Q: What does HSE give for Nb2FeCa3O9 [P-3m1, no. 164] (under 6 GPa pressure)?
A: The net moment is 0.27 μB/atom.

Task: estimate the HSE result for Zr2Ti2CrN5 [Cm] (spins parallel).
Answer: net moment 0.25 μB/atom

Task: estimate the HSE result for Al2Ir2FeMnNb2 [P-4m2, no. 115] (+0.75% biaxial strain parallel to (001)).
Answer: net moment 0.13 μB/atom

Task: estimate the r²SCAN result for C10H8Cl2CuI2N2 [P-1, no. 2] (uniaxial strain ∥ [100]: +1.5%, transverse dimensions constant).
Answer: net moment 0.04 μB/atom

Q: What does r²SCAN give for V2FeNi3 [P4/mmm]?
A: The net moment is 0.59 μB/atom.

Task: estimate the r²SCAN result for RuRhCo6 [Pmm2].
Answer: net moment 1.43 μB/atom

Measurements on MnRhCoGe (LiMgPdSn-type (Y-type) cubic Heusler, F-43m) find a saturation moment per atom of 1.225 μB (5 K, vibrating sample magnetometry up to 50 kOe).
Q: What does GGA-PBEsol give for MnRhCoGe [F-43m] (+2% uniaxial strain along [111], other dimensions held)?
A: The net moment is 1.25 μB/atom.

Q: What does AM05 give for SnTi3O [Pm-3m, no. 221]?
A: The net moment is 0.35 μB/atom.